With r2SCAN, we obtain for Pt₂NiGe in P4/mmm, no. 123 a net moment of 0.00 μB per atom. With r2SCAN, we obtain for Ba₂BeSi₃ in P6̄m2, no. 187 a density of 4.12 g/cm³, an energy above competing phases of 92 meV/atom, a cohesive energy of 3.97 eV/atom and a states at Fermi level of 0.40 per eV per atom. With HSE06, we obtain for Li₄WO₅ in I4, no. 79 a calculated band gap of 4.96 eV. As measured, Li4WO5 (P-1) has a band gap of 4.12 eV (powder, UV-Vis diffuse reflectance). With r2SCAN+rVV10, we obtain for Sb₂O₂ICl in Cm, no. 8 a net moment of 0.00 μB per atom. Calculations on CaSi2H4I2 in Fmm2 with r2SCAN (remark: or more) yield a hole mass in the heaviest direction of 50 mₑ. Calculations on HgCd₂ in I4/mmm, no. 139 with r2SCAN+rVV10 yield a width of the hyperbolic range of photon energy of 0.00 eV, a chroma C* of 4, a lightness L* of 91, a redness a* of -2, a yellowness b* of -4 and a least plasma energy over polarisations of 7.81 eV. Calculations on Y₃RuAs₂ in P3̄m1, no. 164 with r2SCAN (remark: the magnetic order is undecided) yield a largest atomic moment of 1.10 μB, a magnetisation of 0.00 T, a size of the spin polarisation at Fermi level of 0.0 % and a lead of parallel spins over the best other order of -2 meV per magnetic atom. With r2SCAN, we obtain for Pb(SCN)Cl in P1̄, no. 2 an energy of formation of -0.38 eV per atom. Calculations on CuRhO2 in P63/mmc with r2SCAN yield a volume of 11.7 Å³ per atom. Experimentally, CuRhO2 (R-3m) has a volume of 11.71 Å³/atom (diffraction). Calculations on KAg2SbS4 in I-42m with at 0 K, r2SCAN yield a largest clamped Pockels coefficient r of 6.95 pm/V, a clamped n³r in the best direction of 97.1 pm/V and a largest clamped n³r over the permittivity along the field of 9.96 pm/V. Calculations on Ba2LaVO6 in Cmc21 with PBEsol yield an energy of formation of -3.02 eV per atom. With r2SCAN+rVV10, we obtain for SnIr₂Se₂S in Pm, no. 6 a net moment of 0.00 μB per atom. Calculations on LaBe2 in P6/mmm with r2SCAN+rVV10 yield a volume of 19.8 Å³ per atom. With r2SCAN+rVV10, we obtain for B2SeS in R3m an energy of formation of -0.33 eV per atom. With anisotropic Eliashberg theory in r2SCAN, we obtain for Zr₂Al in I4/mcm, no. 140 a superconducting temperature by anisotropic Eliashberg theory in r2SCAN of 1.8 K. Calculations on Li₂CaTeI₂ in I4/mmm, no. 139 (start: r²SCAN) with G₀W₀@r2SCAN yield a least direct gap by G0W0 from r2SCAN of 4.28 eV and an excess of the least direct gap over the band gap by G0W0 from r2SCAN of 0.02 eV. With r2SCAN+D3, we obtain for (H₃O)NO₃ in R3, no. 146 a calculated band gap of 4.28 eV. Calculations on AlBN₂ in Pmc2₁, no. 26 with HSE06 yield a volume of 8.0 Å³ per atom. With r2SCAN, we obtain for 1T-NbTe₂ in P3̄m1, no. 164 a density of 6.73 g/cm³, an energy above competing phases of 35 meV/atom, a cohesive energy of 4.17 eV/atom and a states at Fermi level of 0.52 per eV per atom. As measured, NbTe2 (C2/m) has a density of 7.6 g/cm³. Calculations on PaGe in Fm3̄m, no. 225 with PBEsol with the coupling to phonons yield a Sommerfeld coefficient γ of 7.84 mJ/(mol K²). With PBEsol, we obtain for CaAuZn₂P₂ in P6₃/mmc, no. 194 a volume of 18.8 Å³ per atom. Calculations on Cs₂OsO₂F₄ in I4/mmm, no. 139 with G₀W₀@r2SCAN (with r2SCAN's spin-orbit coupling added) yield a calculated least direct gap by G0W0 with spin-orbit coupling of 5.12 eV and a calculated excess of the least direct gap over the band gap by G0W0 with spin-orbit coupling of 0.00 eV. Calculations on Mo₂CCl₂ in P3̄m1, no. 164 with r2SCAN+D4 yield a largest atomic moment of 0.78 μB, a magnetisation of 0.00 T and a lead of parallel spins over the best other order of -57 meV per magnetic atom. With r2SCAN, we obtain for Sb16O23 in P-421m (gap: HSE06, wavelength: 589, thickness: 500) a calculated Kane energy of the transition across the least direct gap of 0.00 eV. Calculations on Cs₂(NO₂)Cl in Pmm2, no. 25 with HSE06+D3 yield a volume of 24.9 Å³ per atom. Calculations on La₃SiBr₃ in Pm3̄m, no. 221 with phonons alone in r2SCAN, at 300 K yield a mean free path of electrons at 300 K in r2SCAN of 6.5 nm. With r2SCAN+D4, we obtain for Li₅CuI₃Br₃ in P31m, no. 157 a mean electron mass of 0.37 electron masses. Calculations on Cs₂RbAlCl₆ in Fm3̄m, no. 225 with time-dependent LDA yield a main peak of electron energy loss by TDDFT of 22.2 eV. With r2SCAN+D4, we obtain for Lu₂Cu₂Se₃S in P2₁/m, no. 11 a density of 7.21 g/cm³ and an energy above competing phases of 16 meV/atom. Calculations on Cs₂GeCl₄ in Cmcm, no. 63 with HSE06 yield a calculated least direct gap of 2.79 eV. Calculations on LiSrBi in P63/mmc (temperature: 600, bands: hse06, carriers: electrons, doping: 19) with AMSET without the carriers' screening of phonons (r2SCAN's bands fitted to HSE06's, with spin-orbit coupling) yield a mobility of electrons at 600 K by AMSET of 26 cm²/(V s), a mobility of electrons at 600 K by AMSET along the second-best axis of 33 cm²/(V s), a share of polar phonons in the pure crystal's scattering of electrons at 600 K of 96 %, a rate at which polar phonons scatter electrons in the pure crystal at 600 K of 176.6 per ps, a mobility with 10¹⁹ electrons per cm³ at 600 K by AMSET of 25 cm²/(V s) and a conductivity with 10¹⁹ electrons per cm³ at 600 K by AMSET of 40 S/cm. With r2SCAN, we obtain for Cu₂InCrSe₄ in Pm, no. 6 a largest atomic moment of 3.07 μB, a magnetisation of 0.00 T and a lead of parallel spins over the best other order of -14 meV per magnetic atom.